DFT results

A15 V3Si (uniaxial strain ∥ [110]: -3%) was studied in r²SCAN (remark: without LO-TO splitting), where its highest optical phonon frequency at Γ equals 375 cm^-1.

Cs2Na3H5 in C2/m was studied in PBEsol (remark: without LO-TO splitting), where its highest optical phonon frequency at Γ equals 809 cm^-1.

Within HSE06, LaRh2Zn3 in P6/mmm (remark: without LO-TO splitting) is found to have a highest optical phonon frequency at Γ of 236 cm^-1.

D022 TaNi3 in I4/mmm (+2.4% biaxial strain parallel to (100), zero out-of-plane strain) was studied in r²SCAN (remark: without LO-TO splitting), where its highest optical phonon frequency at Γ equals 234 cm^-1.

Within PBEsol, Cu2Ga3 in P-3m1 (remark: without LO-TO splitting) is found to have a highest optical phonon frequency at Γ of 232 cm^-1.

Within PBEsol, KMgCuS2 in P2/c (pressure: 1.5 GPa) (remark: without LO-TO splitting) is found to have a highest optical phonon frequency at Γ of 426 cm^-1.

Measurements on Cs2AgBiCl6 (Fm-3m) find a highest zone-centre phonon of 282 cm⁻¹ (powder, Raman). Cs2AgBiCl6 double perovskite in Fm-3m was studied in HSE06 (remark: without LO-TO splitting), where its highest optical phonon frequency at Γ equals 272 cm^-1.

Within EAM (force field), TaNi in P4/mmm (on the lattice of TaPt) (remark: doubtful: it relaxed to a cell whose proportions differ from the given one's by over 8%; without LO-TO splitting) is found to have a highest optical phonon frequency at Γ of 114 cm^-1.